First-principles data

rutile TiO2 [P42/mnm]; DFT (r2SCAN); formation energy from the elements: -3.30 eV/atom [observed: formation enthalpy = -226 kcal/mol (rutile, 298 K)]
Na2ZnSn2S6 [Fdd2]; r²SCAN+rVV10, corrected for spin-orbit coupling; formation energy from the elements: -0.85 eV/atom
beta-FeSe [P4/nmm]; vdW-DF2; a-axis length: 3.888 Å; cell length c: 5.923 Å [observed: a = 3.775, c = 5.527 Å (295 K, powder X-ray diffraction)]
CdIn2S4 [Fd-3m]; MS2; computed band gap: 1.59 eV [observed: band gap = 2.35 eV (single crystal, room-temperature optical absorption)]
KCN [Pmmn]; PBE+D3; bulk modulus K: 17 GPa [observed: KCN (cubic, Fm-3m): bulk modulus = 14.3 GPa (single crystal, 298 K, derived from single-crystal elastic constants)]
LiMnPO4 [Pnma]; DFT (r2SCAN); binding energy per atom relative to free atoms: 5.23 eV/atom
KPb2Cl5 [P21/c]; MS2 (remark: it relaxed far from the starting structure); cell volume per atom: 27.6 Å3/atom [observed: volume = 27.44 Å³/atom (diffraction)]
YPtSb [F-43m]; r²SCAN+D3; cell volume per atom: 23.4 Å3/atom [observed: volume = 23.05 Å³/atom (diffraction)]
GdAlO3 perovskite; DFT (PBE); elastic stiffness c33: 352 GPa; elastic stiffness c44: 129 GPa; elastic stiffness c66: 144 GPa
double perovskite Ca2AlNbO6; r²SCAN+D3; cell volume per atom: 10.9 Å3/atom
fluorite-type SrCl2; HSEsol; bulk modulus K: 39 GPa [observed: bulk modulus = 36 GPa (fluorite, 298 K, isothermal, from single-crystal constants, Brillouin scattering elastic constants)]
hexagonal CrH; optB86b-vdW; formation energy from the elements: -0.02 eV/atom [observed: formation enthalpy = -6 kJ/mol, or -0.031 eV/atom (298 to 423 K)]